DFT results

1. vanadium monoboride (Fm-3m, no. 225), uniaxially strained by -2.25% along [110]: LDA density ρ 5.548 g cm⁻³, average nearest-neighbor distance ⟨dNN⟩ 2.094 Å, distance from boron to the closest atom in its first coordination shell 2.094 Å, longest B bond length in the first coordination shell 2.109 Å, mean transverse strain ε_trans 0.657 %; vs measured: unstrained VB (CrB type, Cmcm): density 5.44 g/cm³ (pycnometry)
2. wurtzite AlAs (P63mc): GGA-PBEsol density ρ 3.685 g cm⁻³, average nearest-neighbor distance ⟨dNN⟩ 2.459 Å, a 4.011 Å, c-axis lattice parameter 6.592 Å, average nearest-neighbor distance at the 4-coordinate As site 2.462 Å; vs measured: AlAs (zincblende, F-43m): density 3.76 g/cm³
3. Ga3P2As (P3m1, no. 156): GGA-PBEsol density ρ 4.577 g cm⁻³, average nearest-neighbor distance ⟨dNN⟩ 2.368 Å, a 3.897 Å, c-axis lattice parameter 9.546 Å, average nearest-neighbor distance at the 4-coordinate Ga site 2.387 Å
4. barium plumbate (Imma, no. 74), initialized in the C2/m phase: GGA-PBEsol density ρ 8.330 g cm⁻³, average nearest-neighbor distance ⟨dNN⟩ 2.270 Å, a 6.020 Å, unit-cell parameter b 8.512 Å, c-axis lattice parameter 6.109 Å, minimum distance from Pb to any other atom 2.169 Å; vs measured: a = 6.007, b = 8.476, c = 6.063 Å (diffraction, on the paper's own axes); BaPbO3 (perovskite type): density 8.352 g/cm³ (X-ray cell volume)
5. cubic BaZrO3 (Pm-3m), +0.75% uniaxial strain along [001]: r²SCAN density ρ 6.144 g cm⁻³, average nearest-neighbor distance ⟨dNN⟩ 2.278 Å, distance from zirconium to the closest atom in its first coordination shell 2.100 Å, longest Zr bond length in the first coordination shell 2.119 Å, mean transverse strain ε_trans -0.155 %; vs measured: unstrained BaZrO3 (cubic, Pm-3m): density 6.26 g/cm³ (theoretical (X-ray) density)
6. Heusler MnPd2Sb (Fm-3m, no. 225), uniaxially strained by -0.8% along [001]: GGA-PBEsol density ρ 10.02 g cm⁻³, average nearest-neighbor distance ⟨dNN⟩ 2.757 Å, distance from manganese to the closest atom in its first coordination shell 2.757 Å, longest Mn bond length in the first coordination shell 2.757 Å, mean transverse strain ε_trans 0.421 %
7. half-Heusler ScNiBi (F-43m): GGA-PBE density ρ 8.455 g cm⁻³, average nearest-neighbor distance ⟨dNN⟩ 2.712 Å, a 6.262 Å, average nearest-neighbor distance at the 4-coordinate Sc site 2.712 Å; vs measured: a = 6.19 Å (half-Heusler (MgAgAs type), single crystal, X-ray diffraction)
8. PbSrRu2O6 (P4mm, no. 99): GGA-PBE density ρ 7.844 g cm⁻³, average nearest-neighbor distance ⟨dNN⟩ 2.146 Å, a 3.980 Å, c-axis lattice parameter 7.927 Å, average nearest-neighbor distance at the 6-coordinate Ru site 1.987 Å
9. HfSi5C6 (P3m1, no. 156): GGA-PBEsol density ρ 4.845 g cm⁻³, average nearest-neighbor distance ⟨dNN⟩ 1.911 Å, a 3.140 Å, c-axis lattice parameter 15.70 Å, average nearest-neighbor distance at the 4-coordinate Hf site 2.099 Å
10. Ba3HfZrSnO9 (Amm2, no. 38): GGA-PBE density ρ 7.040 g cm⁻³, average nearest-neighbor distance ⟨dNN⟩ 2.267 Å, a 4.217 Å, unit-cell parameter b 5.935 Å, c-axis lattice parameter 17.80 Å, average nearest-neighbor distance at the 6-coordinate Hf site 2.104 Å
11. FeNi2 (I4/mmm, no. 139): GGA-PBEsol density ρ 9.021 g cm⁻³, average nearest-neighbor distance ⟨dNN⟩ 2.464 Å, a 2.473 Å, c-axis lattice parameter 10.43 Å, average nearest-neighbor distance at the 12-coordinate Fe site 2.467 Å; vs measured: FeNi2 (awaruite, Pm-3m): density 8.1 g/cm³ (natural mineral, specific gravity, minor Co, S and SiO2)
12. HfNbO4 (R-3m, no. 166): GGA-PBEsol density ρ 9.046 g cm⁻³, average nearest-neighbor distance ⟨dNN⟩ 2.134 Å, a 3.575 Å, c-axis lattice parameter 33.38 Å, average nearest-neighbor distance at the 8-coordinate Nb site 2.140 Å
13. Nb6WC2P5 (P3m1, no. 156): GGA-PBEsol density ρ 7.745 g cm⁻³, average nearest-neighbor distance ⟨dNN⟩ 2.402 Å, a 3.175 Å, c-axis lattice parameter 22.59 Å, average nearest-neighbor distance at the 6-coordinate P site 2.502 Å
14. Sc2YAl2N5 (R-3m, no. 166): GGA-PBEsol density ρ 4.724 g cm⁻³, average nearest-neighbor distance ⟨dNN⟩ 2.172 Å, a 3.123 Å, c-axis lattice parameter 37.80 Å, average nearest-neighbor distance at the 6-coordinate Y site 2.323 Å
15. InVC2 (P3m1, no. 156), P3m1 ordering, 10% unlike pairs: GGA-PBE density ρ 5.691 g cm⁻³, average nearest-neighbor distance ⟨dNN⟩ 2.055 Å, a 3.496 Å, c-axis lattice parameter 20.93 Å
16. SrInAlO4 (R3m, no. 160): GGA-PBEsol density ρ 5.220 g cm⁻³, average nearest-neighbor distance ⟨dNN⟩ 2.024 Å, a 3.424 Å, c-axis lattice parameter 27.57 Å, average nearest-neighbor distance at the 4-coordinate Sr site 2.284 Å
17. Na2Nb2O3Te3 (R3m, no. 160): GGA-PBE density ρ 5.117 g cm⁻³, average nearest-neighbor distance ⟨dNN⟩ 2.505 Å, a 6.397 Å, c-axis lattice parameter 18.20 Å, average distance from the Te site to its first coordination shell 2.951 Å
18. wurtzite InN (P63mc): LDA density ρ 7.118 g cm⁻³, average nearest-neighbor distance ⟨dNN⟩ 2.135 Å, a 3.501 Å, c-axis lattice parameter 5.662 Å, average nearest-neighbor distance at the 4-coordinate N site 2.137 Å; vs measured: density 6.78 g/cm³ (wurtzite), a = 3.54, c = 5.7 Å
19. Hg3SSe2 (P-3m1, no. 164): r²SCAN density ρ 9.572 g cm⁻³, average nearest-neighbor distance ⟨dNN⟩ 2.827 Å, a 4.011 Å, c-axis lattice parameter 9.860 Å, average nearest-neighbor distance at the 6-coordinate Hg site 2.840 Å
20. ordered SnSe0.75Te0.25 (Pm, no. 6): rev-vdW-DF2 density ρ 6.090 g cm⁻³, average nearest-neighbor distance ⟨dNN⟩ 2.811 Å, a 4.564 Å, unit-cell parameter b 4.264 Å, c-axis lattice parameter 11.76 Å, angle between the a and c axes of the conventional cell 90.04 °
21. Pb2FeNbO6 (P4/mmm, no. 123): r²SCAN density ρ 8.523 g cm⁻³, average nearest-neighbor distance ⟨dNN⟩ 2.121 Å, a 3.987 Å, c-axis lattice parameter 8.081 Å, average nearest-neighbor distance at the 12-coordinate Pb site 2.841 Å; vs measured: PbNb0.5Fe0.5O3 (alloy, rhombohedral perovskite, R3m): density 8.47 g/cm³ (ceramic, 298 K, X-ray density, X-ray diffraction)
22. SrScZnTaO6 (F-43m, no. 216): GGA-PBE density ρ 6.219 g cm⁻³, average nearest-neighbor distance ⟨dNN⟩ 2.143 Å, a 7.975 Å, average nearest-neighbor distance at the 12-coordinate Sc site 2.820 Å
23. YbPbSe2 (R-3m, no. 166): GGA-PBEsol density ρ 8.412 g cm⁻³, average nearest-neighbor distance ⟨dNN⟩ 2.950 Å, a 4.202 Å, c-axis lattice parameter 20.84 Å, average nearest-neighbor distance at the 6-coordinate Se site 2.985 Å
24. Pd4GeSn (P-6m2): GGA-PBEsol density ρ 10.96 g cm⁻³, average nearest-neighbor distance ⟨dNN⟩ 2.612 Å, a 4.402 Å, c-axis lattice parameter 5.571 Å, average distance from the Pd site to its first coordination shell 2.837 Å
25. rocksalt zirconium monocarbide: GGA-PBEsol density ρ 6.740 g cm⁻³, average nearest-neighbor distance ⟨dNN⟩ 2.334 Å, a 4.668 Å, average nearest-neighbor distance at the 6-coordinate Zr site 2.334 Å; vs measured: density 6730 kg/m³, a = 4.689 Å (NaCl type)
26. MgCdPCl (Pmm2): GGA-PBE density ρ 3.103 g cm⁻³, average nearest-neighbor distance ⟨dNN⟩ 2.496 Å, a 4.395 Å, unit-cell parameter b 4.412 Å, c-axis lattice parameter 5.607 Å, average nearest-neighbor distance at the 2-coordinate Mg site 2.498 Å
27. LiAg2Sb (Fm-3m): GGA-PBEsol density ρ 7.828 g cm⁻³, average nearest-neighbor distance ⟨dNN⟩ 2.874 Å, a 6.636 Å, average nearest-neighbor distance at the 8-coordinate Sb site 2.874 Å
28. GdNbO4 (Cmmm): GGA-PBE density ρ 6.268 g cm⁻³, average nearest-neighbor distance ⟨dNN⟩ 2.042 Å, a 7.035 Å, unit-cell parameter b 7.252 Å, c-axis lattice parameter 3.263 Å, average nearest-neighbor distance at the 6-coordinate Gd site 2.293 Å
29. KScPb2S6 (Amm2): r²SCAN density ρ 3.671 g cm⁻³, average nearest-neighbor distance ⟨dNN⟩ 2.447 Å, a 11.32 Å, unit-cell parameter b 5.240 Å, c-axis lattice parameter 10.54 Å, average distance from the S site to its first coordination shell 2.614 Å
30. AuScI4 (C2/m, no. 12): PBE+D3(BJ) density ρ 5.962 g cm⁻³, average nearest-neighbor distance ⟨dNN⟩ 2.891 Å, a 13.60 Å, unit-cell parameter b 4.129 Å, c-axis lattice parameter 7.489 Å, angle between the a and c axes of the conventional cell 96.97 °
31. TiNbAl6 (Cmmm, no. 65): r²SCAN density ρ 4.006 g cm⁻³, average nearest-neighbor distance ⟨dNN⟩ 2.698 Å, a 5.409 Å, unit-cell parameter b 8.579 Å, c-axis lattice parameter 5.407 Å, average nearest-neighbor distance at the 12-coordinate Nb site 2.819 Å
32. CaHg2ZrS4 (Pc, no. 7): GGA-PBEsol density ρ 5.911 g cm⁻³, average nearest-neighbor distance ⟨dNN⟩ 2.543 Å, a 6.748 Å, unit-cell parameter b 8.137 Å, c-axis lattice parameter 6.969 Å, angle between the a and c axes of the conventional cell 104.0 °